PBEsol gives monoclinic Zn4SSeTe2 [No. 8] an a of 7.092 Å, a lattice parameter b of 4.105 Å, a lattice parameter c of 13.57 Å, a crystal density of 5.359 g/cm^3, a mean nearest-neighbour distance of 2.458 Å and a mean bond length at the Zn site for 4-fold coordination of 2.512 Å.
rev-vdW-DF2 predicts that Sb on the Te site (site 1 of 3) in trigonal MoWSTe3 [No. 156] (Sb doping level: 8.33%) has an a of 3.419 Å, a lattice parameter c of 13.70 Å, an average distance from the impurity site to the 3 nearest atoms of 2.777 Å and a relative variation of the volume per atom of -0.727 %.
PBE gives a nanosheet of MnZnCl4 (manganese zinc chloride) an a of 3.651 Å, a lattice parameter b of 6.342 Å, a mean nearest-neighbour distance of 2.505 Å, a thickness between the outermost atoms of 2.767 Å and a mean bond length at the Mn site for 6-fold coordination of 2.541 Å.
PBEsol gives Pb substituting for In (site 4 of 4) in In2GaN3 [P3m1] (1 in 12) an a of 3.424 Å, a lattice parameter c of 16.86 Å, an average distance from the impurity site to the 4 nearest atoms of 2.194 Å and a relative variation of the volume per atom of 1.126 %.
PBE+D3(BJ) predicts that Ga2TeSe [P3m1] has an a of 3.946 Å and a lattice parameter c of 16.16 Å.
r2SCAN+D3(BJ) predicts that monoclinic Mo2S3Te [No. 8] has an a of 26.56 Å, a lattice parameter b of 3.257 Å, a lattice parameter c of 5.608 Å, a crystal density of 5.812 g/cm^3, a mean nearest-neighbour distance of 2.451 Å and a cell angle beta (conventional cell) of 101.7 deg.
PBE gives LaIn3 [Pm-3m] an a of 4.801 Å, a crystal density of 7.251 g/cm^3, a mean nearest-neighbour distance of 3.395 Å and a minimum interatomic distance of 3.395 Å. In experiments on LaIn3 (Pm-3m), a = 4.732 Å.
PBE+D3(BJ) gives Sb2S3 [C2/m] an a of 14.00 Å, a lattice parameter b of 3.793 Å, a lattice parameter c of 8.972 Å, a crystal density of 4.758 g/cm^3, a mean nearest-neighbour distance of 2.510 Å and a cell angle beta (conventional cell) of 95.60 deg. Measurements on Sb2S3 (stibnite, Pnma) find a density of 4.5 g/cm³ (specific gravity).
r²SCAN predicts that Se on the P site (site 2 of 2) in rhombohedral In5NP2As2 [No. 160] (Se doping level: 12.5%) has an a of 4.127 Å, a lattice parameter c of 50.79 Å, an average distance from the impurity site to the 4 nearest atoms of 2.716 Å and a relative variation of the volume per atom of 1.220 %.
PBEsol gives As on the Si site (site 7 of 8) in monoclinic HfTi3Si4 (hafnium titanium silicide) [No. 6] (As doping level: 12.5%) an a of 6.557 Å, a lattice parameter b of 3.678 Å, a lattice parameter c of 10.08 Å, an average distance from the impurity site to the 9 nearest atoms of 2.614 Å and a relative variation of the volume per atom of 0.759 %.
PBEsol predicts that a nanosheet of molybdenum dioxide (MoO2) has an a of 2.798 Å, a mean nearest-neighbour distance of 2.024 Å, a thickness between the outermost atoms of 2.438 Å and a mean bond length at the Mo site for 6-fold coordination of 2.024 Å.
PBE predicts that Ga on the Sn site in tetragonal Sr2TiSnO6 (strontium titanium tin oxide) [No. 87] (1 of 4 replaced) has an a of 5.645 Å, a lattice parameter c of 8.059 Å, an average distance from the impurity site to the 6 nearest atoms of 2.030 Å and a relative variation of the volume per atom of -1.073 %.
PBE predicts that tetragonal Mo-Ni compound MoNi [No. 129] has an a of 3.140 Å, a lattice parameter c of 5.431 Å, a crystal density of 9.594 g/cm^3, a mean nearest-neighbour distance of 2.553 Å and a minimum interatomic distance of 2.538 Å.
PBE predicts that Co at a substitutional site in orthorhombic iron (Fe) [No. 63] (12.5% Co-doped, under +1.5% (10-10) epitaxial strain) (remark: doubtful) has an a of 2.495 Å, a lattice parameter b of 4.221 Å, a lattice parameter c of 3.943 Å, an average distance from the impurity site to the 12 nearest atoms of 2.450 Å and a relative variation of the volume per atom of -0.009 %.
r²SCAN gives W on the Ta site in AlB2-type tantalum diboride [No. 191] (1 of 8 replaced) an a of 3.086 Å, a lattice parameter c of 3.306 Å, an average distance from the impurity site to the 12 nearest atoms of 2.426 Å and a relative variation of the volume per atom of -0.568 %.
PBE predicts that Ge on the Ga site (site 3 of 3) in rhombohedral Al2Ga3As2Sb3 [No. 160] (Ge doping level: 16.7%) has an a of 4.280 Å, a lattice parameter c of 52.39 Å, an average distance from the impurity site to the 4 nearest atoms of 2.707 Å and a relative variation of the volume per atom of 1.348 %.